## Cd3Be5S4Se4 (space group P3m1)
DFT-PBEsol results
volume per atom: 19.2 Å^3/atom

## AgAuGa2Se4 (space group I-4), uniaxially strained by +1.5% along [100]
r2SCANh results
computed VBM–CBM gap: 0.76 eV

## VW4Ge3 (space group I4/mcm), (001)-plane biaxial strain: -0.75%
SevenNet-0 (machine-learned potential) results
volume per atom: 15.0 Å^3/atom

## Ti3Mo3CN2 (space group P31m)
hybrid DFT (HSE06) results
computed VBM–CBM gap: 0.00 eV

## C10H16N2O3Te4 (space group C2/c)
SCAN+rVV10 results
ΔEf: -0.06 eV per atom

## Pt5Mn (space group P4/mmm)
DFT (r2SCAN) results
remark: not the ground state
ΔEf: -0.25 eV per atom

## K2MnGeF6 (space group R-3), (0001)-plane biaxial strain: +2%
DD-RSH-CAM results
computed VBM–CBM gap: 6.70 eV

## RbGaTe2 (space group Ama2)
mBJ results
remark: doubtful
orientationally averaged effective hole mass (harmonic average): 1.046 m_0

## Cd4Pd2GaAl (space group P-6m2), on the lattice of Mg4Pd2GaAl
DFT (r2SCAN) results
electronic density of states near the Fermi level (within about 0.2 eV): 0.214 states/eV per atom

## Na2MnSnO4 (space group P2/m), ferromagnetically ordered
DFT (r2SCAN) results
magnetic moment: 0.62 μ_B/atom

## Ba2HgSbBi (space group Cmc2_1)
HSE12 results
computed VBM–CBM gap: 0.40 eV

## CsMnBr3 (space group P63/mmc), +2% biaxial strain in the (0001) plane
BEEF-vdW results
remark: not the ground state; doubtful
orientationally averaged effective hole mass (harmonic average): 1.602 m_0

## MnPt3 (space group P4/mmm)
DFT-PBEsol results
volume per atom: 14.4 Å^3/atom
lab value: MnPt3 (Pm-3m): volume 14.80 Å³/atom (diffraction)

## TiMoWO9 (space group P4mm)
hybrid DFT (HSE06) results
computed VBM–CBM gap: 0.00 eV

## Cu3N (space group Pm-3m)
hybrid DFT (HSE06) results
computed minimum direct energy gap: 1.690 eV
G_VRH: 41.67 GPa
Young's modulus E in the Hill approximation: 111.8 GPa
single-crystal elastic constant C11: 242.1 GPa
single-crystal elastic constant C12: 54.43 GPa
single-crystal elastic constant C44: 22.49 GPa
lab value: Cu3N (Pm-3m): smallest direct gap 1.79 eV (direct Tauc gap, N-rich film sputtered in pure N2 at 3.5 Pa, surface oxidised, transmission)

## Ca2Au4GaGe3 (space group P-4m2), at 2 GPa
DFT-PBEsol results
computed VBM–CBM gap: 0.00 eV